Benchmark for body-centered cubic Mo

### C11
| source | value | notes |
|---|---|---|
| HSE06+D3 | 588 GPa | calculated |
| PBE | 461.6 GPa | calculated |
| PBEsol | 494.8 GPa | calculated |
| revTPSS | 499 GPa | calculated |
| PBEsol+SOC | 496.4 GPa | calculated |
| HSE06 | 539.7 GPa | calculated |
| HSEsol | 564 GPa | calculated |
| rev-vdW-DF2 | 472.5 GPa | calculated |
| r2SCAN | 492.4 GPa | calculated |
| r²SCANh | 520 GPa | calculated |
| LDA | 513 GPa | calculated |
| revPBE | 457.4 GPa | calculated |
| r²SCAN+D3(BJ) | 511.8 GPa | calculated |
| r²SCAN+rVV10 | 505 GPa | calculated |
| expt. | 460 GPa | bcc, single crystal, 298 K |
| expt. | 463.7 GPa | single crystal, 273 K |

### Poisson's ratio
| source | value | notes |
|---|---|---|
| MACE-MPA-0 (machine-learned potential) | 0.341 | calculated |
| vdW-DF2 | 0.301 | calculated |
| revPBE+D3 | 0.293 | calculated |
| rVV10 | 0.297 | calculated |
| CHGNet 0.3.0 (machine-learned potential) | 0.422 | calculated |
| LDA | 0.309 | calculated |
| HSE06 | 0.286 | calculated |
| OFR2 | 0.305 | calculated |
| PBEsol | 0.305 | calculated |
| PBE | 0.302 | calculated |
| r²SCAN+D4 | 0.299 | calculated |
| r2SCAN | 0.3 | calculated |
| r²SCAN+D3 | 0.298 | calculated |
| AM05 | 0.303 | calculated |
| expt. | 0.307 | - |
| expt. | 0.31 | polycrystal, arc-cast |
| expt. | 0.32 | isotropic |
| expt. | 0.293 | bcc, 298 K |

### Bulk modulus
| source | value | notes |
|---|---|---|
| WC | 276.3 GPa | calculated |
| B3LYP | 265 GPa | calculated |
| LAK | 244.2 GPa | calculated |
| r²SCAN+D3 | 282 GPa | calculated |
| HSE06 | 289.4 GPa | calculated |
| r²SCAN+rVV10 | 279 GPa | calculated |
| PET-OMat, Reuss's bound at 300 K, on a structure that the potential relaxed and DFT didn't | 241 GPa | calculated |
| HSE06+D3 | 313 GPa | calculated |
| PBEsol | 280.3 GPa | calculated |
| OFR2 | 278 GPa | calculated |
| vdW-DF3-opt2 | 273 GPa | calculated |
| PBE+D3 | 279 GPa | calculated |
| LDA | 292.7 GPa | calculated |
| PBE | 259.9 GPa | calculated |
| expt. | 261.2 GPa | bcc, polycrystal, 293 K |
| expt. | 261 GPa | fiber |
| expt. | 272 GPa | - |

### Longitudinal speed of sound
| source | value | notes |
|---|---|---|
| HSE06 | 6.788 km/s | calculated |
| CHGNet 0.3.0 (machine-learned potential) | 5.962 km/s | calculated |
| PBE | 6.438 km/s | calculated |
| BLYP | 6.17 km/s | calculated |
| vdW-DF2 | 6.19 km/s | calculated |
| revPBE+D3 | 6.66 km/s | calculated |
| PBEsol | 6.579 km/s | calculated |
| SCAN | 6.602 km/s | calculated |
| optB88-vdW | 6.413 km/s | calculated |
| revTPSS | 6.66 km/s | calculated |
| r²SCAN+D3 | 6.66 km/s | calculated |
| PET-OMat-S (machine-learned potential) | 6.243 km/s | calculated |
| LAK | 6.36 km/s | calculated |
| LDA | 6.616 km/s | calculated |
| expt. | 6.451 km/s | 298 K, quasi-isotropic |
| expt. | 6475 m/s, or 6.475 km/s | 293 K |
| expt. | 6.37 km/s | bcc, at 2.25 MHz |

### Band gap
| source | value | notes |
|---|---|---|
| LDA (VWN) | 0.00 eV | calculated |
| LDA | 0.00 eV | calculated |
| PW91 | 0.00 eV | calculated |
| optB88-vdW | 0.00 eV | calculated |
| PBE+SOC | 0.00 eV | calculated |
| WC | 0.00 eV | calculated |
| r2SCAN | 0.00 eV | calculated |
| AM05 | 0.00 eV | calculated |
| PBE | 0.00 eV | calculated |
| PBE+D3(BJ)-ATM+SOC | 0.00 eV | calculated |
| HSE06 | 0.00 eV | calculated |
| PBEsol | 0.00 eV | calculated |
| SCAN | 0.00 eV | calculated |
| HLE17 | 0.00 eV | calculated |
| expt. | 0 eV | a metal, no gap |

### Thermal expansion at 300 K
| source | value | notes |
|---|---|---|
| PET-OMAD-S (machine-learned potential) | 5.474 10⁻⁶/K | calculated |
| PBE | 5.42 10⁻⁶/K | calculated |
| LDA | 4.784 10⁻⁶/K | calculated |
| r2SCAN | 5.1 10⁻⁶/K | calculated |
| PBEsol | 4.982 10⁻⁶/K | calculated |
| expt. | 5.2 10⁻⁶/K | polycrystal, 298 to 373 K, Fizeau-Pulfrich interferometry |

### Lattice constant a
| source | value | notes |
|---|---|---|
| r2SCAN | 3.153 Å | calculated |
| HSE06 | 3.136 Å | calculated |
| r²SCAN0 | 3.135 Å | calculated |
| LDA | 3.111 Å | calculated |
| SCAN | 3.144 Å | calculated |
| LAK | 3.192 Å | calculated |
| AM05 | 3.126 Å | calculated |
| PBEsol | 3.131 Å | calculated |
| rVV10 | 3.186 Å | calculated |
| revPBE+D3 | 3.114 Å | calculated |
| vdW-DF2 | 3.227 Å | calculated |
| PBE | 3.161 Å | calculated |
| HSE06+D3 | 3.099 Å | calculated |
| r²SCANh | 3.145 Å | calculated |
| expt. | 3.14 Å | bcc, 293 K |

### Transverse speed of sound
| source | value | notes |
|---|---|---|
| PET-OMAD-S (machine-learned potential) | 2.981 km/s | calculated |
| vdW-DF-cx | 3.48 km/s | calculated |
| MACE-MPA-0 (machine-learned potential) | 3.278 km/s | calculated |
| PBEsol | 3.49 km/s | calculated |
| SG4 | 3.485 km/s | calculated |
| vdW-DF3-opt2 | 3.45 km/s | calculated |
| LDA | 3.482 km/s | calculated |
| rSCAN | 3.478 km/s | calculated |
| r²SCAN+D3 | 3.57 km/s | calculated |
| revPBE+D3 | 3.6 km/s | calculated |
| PBE | 3.436 km/s | calculated |
| CHGNet 0.3.0 (machine-learned potential) | 2.193 km/s | calculated |
| r2SCAN | 3.519 km/s | calculated |
| HSE06 | 3.683 km/s | calculated |
| expt. | 3505 m/s, or 3.505 km/s | 293 K |
| expt. | 3.35 km/s | polycrystal, 295 K |
| expt. | 3.489 km/s | bcc, polycrystal |

### Volume
| source | value | notes |
|---|---|---|
| PBE+D3 | 15.34 Å³/atom | calculated |
| HSE06+D3 | 14.88 Å³/atom | calculated |
| PBEsol | 15.34 Å³/atom | calculated |
| PBE | 15.79 Å³/atom | calculated |
| HSE06 | 15.43 Å³/atom | calculated |
| MEAM (force field) | 15.58 Å³/atom | calculated |
| SCAN | 15.54 Å³/atom | calculated |
| r2SCAN | 15.68 Å³/atom | calculated |
| spline MEAM (force field) | 15.89 Å³/atom | calculated |
| r²SCAN-L | 15.81 Å³/atom | calculated |
| SevenNet-0 (machine-learned potential) | 15.89 Å³/atom | calculated |
| PBE+SOC | 15.83 Å³/atom | calculated |
| r²SCAN+D3(BJ) | 15.43 Å³/atom | calculated |
| B3LYP | 15.99 Å³/atom | calculated |
| expt. | 15.59 Å³/atom | diffraction |

### Superconducting temperature
| source | value | notes |
|---|---|---|
| r²SCAN, by Allen and Dynes formula | 0.78 K | calculated |
| r²SCAN, by McMillan's formula | 0.76 K | calculated |
| isotropic Eliashberg theory in r²SCAN | 0.7 K | calculated |
| r2SCAN | 0.69 K | calculated |
| expt. | 0.916 K | bcc |
| expt. | 0.92 K | - |
| expt. | 0.915 K | bcc |